First-principles data

Task: estimate the r2SCAN+rVV10 result for tetragonal Sr3AsBrCl2 (space group P4/mmm, no. 123).
Answer: bulk over shear modulus 1.56, longitudinal sound speed 4.31 km/s, transverse sound speed 2.54 km/s, mean sound speed 2.81 km/s, Debye temperature 262 K and minimum lattice thermal conductivity 0.51 W/(m K)

Q: What does DFT (r2SCAN) give for orthorhombic BaCuCrS3 (space group Cmcm, no. 63)?
A: The bulk over shear modulus is 1.72, the longitudinal sound speed is 5.03 km/s, the transverse sound speed is 2.88 km/s, the mean sound speed is 3.20 km/s, the Debye temperature is 350 K and the minimum lattice thermal conductivity is 0.81 W/(m K).

Q: What does DFT (r2SCAN) give for orthorhombic SrMg2Rh (space group Cmcm, no. 63) (remark: metallic, and in good metals electrons carry most of the heat)?
A: The bulk over shear modulus is 1.76, the longitudinal sound speed is 4.21 km/s, the transverse sound speed is 2.39 km/s, the mean sound speed is 2.66 km/s, the Debye temperature is 273 K and the minimum lattice thermal conductivity is 0.59 W/(m K).

Task: estimate the DFT (r2SCAN) result for orthorhombic ZrRhIrPt (space group Pmmm, no. 47) (remark: metallic, and in good metals electrons carry most of the heat).
Answer: bulk over shear modulus 1.76, longitudinal sound speed 5.39 km/s, transverse sound speed 3.07 km/s, mean sound speed 3.41 km/s, Debye temperature 406 K and minimum lattice thermal conductivity 1.0 W/(m K)

Q: What does r2SCAN+rVV10 give for Cd4TeS3 (space group R3m)?
A: The bulk over shear modulus is 3.68, the longitudinal sound speed is 3.85 km/s, the transverse sound speed is 1.72 km/s, the mean sound speed is 1.94 km/s, the Debye temperature is 192 K and the minimum lattice thermal conductivity is 0.45 W/(m K).

Q: What does r2SCAN+rVV10 give for monoclinic AuAsO2 (space group C2, no. 5)?
A: The bulk over shear modulus is 2.23, the longitudinal sound speed is 3.06 km/s, the transverse sound speed is 1.62 km/s, the mean sound speed is 1.81 km/s, the Debye temperature is 209 K and the minimum lattice thermal conductivity is 0.53 W/(m K).

Task: estimate the DFT (r2SCAN) result for cubic Zr6Fe7Al16 (space group Fm-3m, no. 225) (remark: metallic, and in good metals electrons carry most of the heat).
Answer: bulk over shear modulus 1.50, longitudinal sound speed 6.75 km/s, transverse sound speed 4.01 km/s, mean sound speed 4.44 km/s, Debye temperature 531 K and minimum lattice thermal conductivity 1.3 W/(m K)

Task: estimate the DFT (r2SCAN) result for hexagonal Ti3SnB (space group P63/mmc, no. 194) (remark: metallic, and in good metals electrons carry most of the heat).
Answer: bulk over shear modulus 1.44, longitudinal sound speed 6.50 km/s, transverse sound speed 3.91 km/s, mean sound speed 4.32 km/s, Debye temperature 516 K and minimum lattice thermal conductivity 1.3 W/(m K)

Task: estimate the DFT (r2SCAN) result for hexagonal CoNi7 (space group P-6m2, no. 187) (remark: metallic, and in good metals electrons carry most of the heat).
Answer: bulk over shear modulus 2.74, longitudinal sound speed 5.94 km/s, transverse sound speed 2.94 km/s, mean sound speed 3.30 km/s, Debye temperature 448 K and minimum lattice thermal conductivity 1.4 W/(m K)

Task: estimate the DFT (r2SCAN) result for hexagonal ScZrP (space group P-62m, no. 189) (remark: metallic, and in good metals electrons carry most of the heat).
Answer: bulk over shear modulus 1.46, longitudinal sound speed 6.93 km/s, transverse sound speed 4.14 km/s, mean sound speed 4.59 km/s, Debye temperature 519 K and minimum lattice thermal conductivity 1.2 W/(m K)

Task: estimate the DFT (r2SCAN) result for monoclinic SrCa2Ni (space group C2/m, no. 12) (remark: metallic, and in good metals electrons carry most of the heat).
Answer: bulk over shear modulus 1.92, longitudinal sound speed 3.57 km/s, transverse sound speed 1.98 km/s, mean sound speed 2.20 km/s, Debye temperature 203 K and minimum lattice thermal conductivity 0.40 W/(m K)

Q: What does DFT (r2SCAN) give for monoclinic FeNiSb4 (space group P2/m, no. 10) (remark: metallic, and in good metals electrons carry most of the heat)?
A: The bulk over shear modulus is 1.77, the longitudinal sound speed is 4.24 km/s, the transverse sound speed is 2.40 km/s, the mean sound speed is 2.67 km/s, the Debye temperature is 289 K and the minimum lattice thermal conductivity is 0.67 W/(m K).

Task: estimate the DFT (r2SCAN) result for monoclinic MgPd8Ga2 (space group C2/m, no. 12) (remark: metallic, and in good metals electrons carry most of the heat).
Answer: bulk over shear modulus 3.72, longitudinal sound speed 4.50 km/s, transverse sound speed 2.00 km/s, mean sound speed 2.26 km/s, Debye temperature 273 K and minimum lattice thermal conductivity 0.78 W/(m K)

Task: estimate the DFT (r2SCAN) result for orthorhombic La3Au9In2 (space group Immm, no. 71) (remark: metallic, and in good metals electrons carry most of the heat).
Answer: bulk over shear modulus 6.12, longitudinal sound speed 3.09 km/s, transverse sound speed 1.13 km/s, mean sound speed 1.28 km/s, Debye temperature 135 K and minimum lattice thermal conductivity 0.37 W/(m K)

Q: What does DFT (r2SCAN) give for CuAl2-type Zr2Fe (remark: metallic, and in good metals electrons carry most of the heat)?
A: The bulk over shear modulus is 5.48, the longitudinal sound speed is 4.26 km/s, the transverse sound speed is 1.63 km/s, the mean sound speed is 1.85 km/s, the Debye temperature is 207 K and the minimum lattice thermal conductivity is 0.59 W/(m K).
When it is measured, the Debye temperature is 261 K (polycrystal, calorimetric, relaxation calorimetry).

Q: What does DFT (r2SCAN) give for EuGeF6 (space group Fm-3m)?
A: The bulk over shear modulus is 2.73, the longitudinal sound speed is 4.78 km/s, the transverse sound speed is 2.37 km/s, the mean sound speed is 2.66 km/s, the Debye temperature is 298 K and the minimum lattice thermal conductivity is 0.75 W/(m K).

Q: What does DFT (r2SCAN) give for LaScGe3 (space group P63/mmc) (remark: metallic, and in good metals electrons carry most of the heat)?
A: The bulk over shear modulus is 1.66, the longitudinal sound speed is 4.92 km/s, the transverse sound speed is 2.84 km/s, the mean sound speed is 3.16 km/s, the Debye temperature is 334 K and the minimum lattice thermal conductivity is 0.75 W/(m K).

Q: What does DFT (r2SCAN) give for tetragonal UNi2B2C (space group I4/mmm, no. 139) (remark: metallic, and in good metals electrons carry most of the heat)?
A: The bulk over shear modulus is 2.23, the longitudinal sound speed is 5.62 km/s, the transverse sound speed is 2.97 km/s, the mean sound speed is 3.33 km/s, the Debye temperature is 448 K and the minimum lattice thermal conductivity is 1.3 W/(m K).

Q: What does r2SCAN+U give for RbNiCl3 (space group P63/mmc)?
A: The bulk over shear modulus is 3.02, the longitudinal sound speed is 2.98 km/s, the transverse sound speed is 1.43 km/s, the mean sound speed is 1.61 km/s, the Debye temperature is 163 K and the minimum lattice thermal conductivity is 0.38 W/(m K).

Task: estimate the r2SCAN+rVV10 result for hexagonal Y6IrSb2 (space group P-62m, no. 189) (remark: metallic, and in good metals electrons carry most of the heat).
Answer: bulk over shear modulus 2.08, longitudinal sound speed 4.22 km/s, transverse sound speed 2.28 km/s, mean sound speed 2.55 km/s, Debye temperature 253 K and minimum lattice thermal conductivity 0.54 W/(m K)

Task: estimate the DFT (r2SCAN) result for LaMgSi (space group P4/nmm) (remark: metallic, and in good metals electrons carry most of the heat).
Answer: bulk over shear modulus 1.41, longitudinal sound speed 5.28 km/s, transverse sound speed 3.19 km/s, mean sound speed 3.53 km/s, Debye temperature 362 K and minimum lattice thermal conductivity 0.77 W/(m K)

Q: What does DFT (r2SCAN) give for rhombohedral Sc2Cu2Zn15 (space group R-3m, no. 166) (remark: metallic, and in good metals electrons carry most of the heat)?
A: The bulk over shear modulus is 2.00, the longitudinal sound speed is 4.88 km/s, the transverse sound speed is 2.67 km/s, the mean sound speed is 2.98 km/s, the Debye temperature is 363 K and the minimum lattice thermal conductivity is 0.95 W/(m K).

Task: estimate the DFT (r2SCAN) result for rhombohedral YScO2 (space group R-3m, no. 166) (remark: metallic, and in good metals electrons carry most of the heat).
Answer: bulk over shear modulus 2.15, longitudinal sound speed 6.96 km/s, transverse sound speed 3.73 km/s, mean sound speed 4.16 km/s, Debye temperature 485 K and minimum lattice thermal conductivity 1.2 W/(m K)

Task: estimate the DFT (r2SCAN) result for monoclinic CaAu8Zn2 (space group C2/m, no. 12) (remark: metallic, and in good metals electrons carry most of the heat).
Answer: bulk over shear modulus 4.46, longitudinal sound speed 3.09 km/s, transverse sound speed 1.28 km/s, mean sound speed 1.45 km/s, Debye temperature 166 K and minimum lattice thermal conductivity 0.46 W/(m K)